Computed values

GGA-PBEsol gives AsAlN$_{2}$ [#156] a density of 3.946 g/cm^3, an average nearest-neighbor distance ⟨d$_{NN}$⟩ of 1.915 Å, a lattice constant a of 3.092 Å, a lattice parameter c of 6.600 Å and a mean As-site bond distance (CN = 4) of 2.290 Å. GGA-PBEsol gives ordered Si$_{0.5}$Ge$_{0.5}$ [#166] (uniaxially strained by +3% along [11-20]) (remark: without LO-TO splitting) a highest optical phonon frequency at Γ of 472 cm^-1. Measurements on Si0.5Ge0.5 (diamond-type random alloy, Fd-3m) find a highest zone-centre phonon of 490 cm⁻¹ (film, 300 K, Raman scattering). r²SCAN predicts that ordered Ge$_{0.25}$Si$_{0.75}$ [#11] has a calculated lowest direct bandgap of 0.526 eV. Stillinger-Weber (force field) gives ordered CdTe$_{0.25}$S$_{0.75}$ [#215] (+2.4% [111] uniaxial strain, lateral dimensions fixed) (remark: without LO-TO splitting) a highest optical phonon frequency at Γ of 359 cm^-1. GGA-PBEsol gives rock-salt LaSb [Fm-3m] (+2% biaxial strain in the (001) plane) a mean atomic volume of 34.7 Å³/atom. As measured, unstrained LaSb (Fm-3m) has a volume of 33.93 Å³/atom (diffraction). r²SCAN predicts that Li3Mn4CoO8 [C2/m] has a calculated band gap on the k-point mesh, which may exceed the true gap (0 if below 0.1 eV) of 0.00 eV. GGA-PBE predicts that Sr$_{2}$ZrTiO$_{6}$ [#127] has an average electron effective mass of 0.68 mₑ. r²SCAN gives Hf3Nb2Cr3N8 [Pm] a magnetization M of 0.43 μ_B/atom. GGA-PBEsol gives marcasite-type FeSe2 [Pnnm] (-1.2% uniaxial strain along [010]) (remark: doubtful) a total energy per atom referenced to zero strain of 2.404 meV per atom and a uniaxial stress (tension positive) of -3.910 GPa. RPBE predicts that La$_{5}$Sb$_{3}$ [#193] (remark: doubtful) has a near-Fermi-level density of states (DOS, window half-width ≈ 0.4 eV) of 1.072 states/eV per atom. GGA-PBEsol predicts that NaCuRe2O8 [I-4] (remark: doubtful) has a reciprocal of the direction-averaged inverse hole effective mass of 5.491 mₑ. GGA-PBE gives InGaPSb [#160] a mean atomic volume of 28.4 Å³/atom. BLYP gives In$_{2}$Al$_{3}$PSb$_{4}$ [#160] (remark: doubtful) a near-Fermi-level density of states (DOS, window half-width ≈ 0.2 eV) of 0.040 states/eV per atom. GGA-PBE gives a 2D form of Mg$_{2}$Cd$_{2}$I$_{5}$Cl$_{3}$ (+1% in-plane biaxial strain) an EA of 3.91 eV. r²SCAN predicts that Ta$_{2}$NbCrN$_{4}$ [#156] ((0001) biaxial strain, ε = +3.6%) (remark: doubtful) has a near-Fermi-level density of states (DOS, window half-width ≈ 0.2 eV) of 0.464 states/eV per atom. PET-MAD-S 1.6 (machine-learned potential) gives TiMo$_{2}$TaS$_{8}$ [#25] (remark: doubtful: it includes the strain energy of another functional's geometry) a ΔH$_{f}$ of -1.13 eV atom⁻¹. GGA-PBE gives Ge$_{4}$S$_{5}$Se$_{2}$Te [#8] a ΔH$_{f}$ of -0.16 eV atom⁻¹. GGA-PBE gives CdNiO$_{2}$ [#227] a density of 7.414 g/cm^3, an average nearest-neighbor distance ⟨d$_{NN}$⟩ of 2.199 Å, a lattice constant a of 8.995 Å and a mean Cd-site bond distance (CN = 6) of 2.364 Å. WC predicts that La$_{2}$CrO$_{6}$ [#121] ((001) biaxial strain, ε = -0.5%) has a mean atomic volume of 15.5 Å³/atom. Measurements on unstrained La2CrO6 (C2/c) find a volume of 14.26 Å³/atom (diffraction). LDA predicts that ScPdSb [F-43m] (on the lattice of ScNiSb) has a reciprocal of the direction-averaged inverse hole effective mass of 0.358 mₑ, a G$_{H}$ of 69.64 GPa, an E$_{Hill}$ of 188.1 GPa, a C$_{11}$ of 287.9 GPa and a C$_{12}$ of 170.7 GPa. GGA-PBE gives Ba$_{2}$ZrHfO$_{6}$ [#123] a bulk modulus of 155 GPa. RPBE predicts that MgSnO$_{3}$ [#155] (remark: doubtful: it includes the strain energy of another functional's geometry) has a ΔH$_{f}$ of -1.83 eV atom⁻¹. LDA gives WZ InP a mean atomic volume of 24.7 Å³/atom. As measured, InP (F-43m) has a volume of 25.27 Å³/atom (diffraction). GGA-PBE gives CuFeC [Fdd2] a ΔH$_{f}$ of 0.22 eV atom⁻¹. GFN1-xTB (tight binding) predicts that SnSi$_{5}$Ge$_{6}$ [#156] ((0001) biaxial strain, ε = +1.5%) has a mean atomic volume of 24.3 Å³/atom. GGA-PBEsol gives ordered InP$_{0.25}$Sb$_{0.75}$ [#8] ((010) biaxial strain, ε = +1.6%) a total energy per atom referenced to zero strain of 4.604 meV per atom and a mean in-plane normal stress in the tension-positive convention of 1.425 GPa. GGA-PBE predicts that bcc Fe [#229] (uniaxially strained by +2.4% along [001]) has a magnetization M of 2.10 μ_B/atom. Experiment gives unstrained Fe (Im-3m) a saturation moment per atom of 2.22 μB (magnetization). PET-OMAD-S (machine-learned potential) predicts that TaVN2 [P3m1] has a softest optical mode frequency at q = 0 (negative if unstable) of 61.66 cm^-1. GGA-PBE gives CuCrAsCl [#160] an average electron effective mass of 0.90 mₑ. r²SCAN predicts that TiB [#123] has a near-Fermi-level density of states (DOS, window half-width ≈ 0.4 eV) of 0.542 states/eV per atom. PBE+D3 gives AuInO$_{2}$ [#99] (remark: doubtful: it includes the strain energy of another functional's geometry) a ΔH$_{f}$ of -0.29 eV atom⁻¹. GGA-PBEsol predicts that W2MoSi6 [Fmmm] (+0.75% uniaxial strain along [001]) has a mean atomic volume of 13.4 Å³/atom.